Computed values

## ordered Mg0.5Zn0.5F2 (I41md)
DFT (PBEsol) results
ε∞ (isotropic average): 2.266
polarization-averaged long-wavelength refractive index: 1.506
double refraction (ne − no): 0.020
observed: Mg0.5Zn0.5F2 (phase not stated): refractive index 1.4 (single crystal, at 589 nm, in the basal plane)

## CaCrF4 (I4/mcm), neutral F vacancy, 24-atom cell, from the pure elements
BLYP results
remark: doubtful: it includes the strain energy of another functional's geometry
formation energy E_f: 5.71 eV

## ordered Sc0.6In0.4N (R-3m)
DFT (PBEsol) results
unit cell dimension a: 3.216 Å
cell parameter along the c axis: 39.11 Å

## Cu
DFT (PBE) results
density of electronic states g(E) within roughly 0.2 eV on either side of the Fermi level: 0.306 states/eV per atom
average electron speed at the Fermi level: 10.88 10⁵ m/s

## Bi2GaSbTe6 (Cm)
DFT (r2SCAN) results
mean bond length at the Sb site for 6-fold coordination: 3.158 Å
mean bond length at the Ga site for 6-fold coordination: 3.011 Å

## WMo2Se6 (Cm)
PET-OMat-S+D3(BJ) (machine-learned potential) results
mean atomic volume: 19.8 Å3/atom

## As1 F1 Mo1 (R3m), 2D sheet, 2 layers
DFT (r2SCAN) results
calculated lowest direct band-gap energy E_dir: 1.243 eV

## (111)-oriented Cd1 H2 surface (Fm-3m), 11.7 Å film
DFT (PBEsol) results
remark: doubtful: the cells may differ in a second way, such as a distortion that only some of them made, so their differences needn't come from the stated change
E_vac − EF: 4.18 eV

## Cd1 Hg1 S1 Te1 (R3m)
DFT (PBEsol) results
lowest q = 0 optical phonon frequency ν_opt (minus sign if imaginary): 24.00 cm^-1

## BeBr2 (Ibam)
r²SCAN+D3(BJ) results
mass density: 3.539 g/cm³
nearest-neighbor distance averaged over all atoms: 2.189 Å
unit cell dimension a: 5.512 Å
unit-cell parameter b: 10.40 Å
cell parameter along the c axis: 5.526 Å
mean bond length at the Br site for 2-fold coordination: 2.189 Å
observed: density 3.5 g/cm³ (298 K), a = 5.569, b = 10.405, c = 5.543 Å (diffraction, on the paper's own axes)

## C5 Si3 V2 (P3m1), neutral carbon antisite on the silicon site (site 3 of 3), 40-atom cell
optB86b-vdW results
density of electronic states g(E) within roughly 0.4 eV on either side of the Fermi level: 0.403 states/eV per atom
spin polarisation near the Fermi level: 5.13 %
maximum spin magnetic moment on a single atom: 0.162 μB

## ordered In0.5Al0.5N (P3m1), neutral aluminum vacancy defect, 36-atom cell, from the pure elements
DFT (PBEsol) results
formation energy E_f: 8.73 eV

## 2H-TaS2 (P63/mmc), 2D sheet, 2 layers
DFT (LDA) results
density of electronic states g(E) within roughly 0.2 eV on either side of the Fermi level: 0.720 states/eV per atom

## (11-20)-oriented C2 Si1 surface (P3m1), 8.8 Å film
DFT (PBEsol) results
ionisation energy: 4.96 eV

## Mg1 Mn1 Te2 (P-4m2), indium atom occupying a magnesium lattice site, 1 in 8
RPBE results
calculated largest gap near EF: 1.237 eV
calculated HOMO-LUMO energy gap ΔEHL: 0.000 eV

## Pt2 S2 Se1 Te1 (Pm), iodine atom occupying a tellurium lattice site, 1 in 4
PET-MAD-S 1.6 (machine-learned potential) results
remark: doubtful: it includes the strain energy of another functional's geometry
substitution energy E_sub: 0.56 eV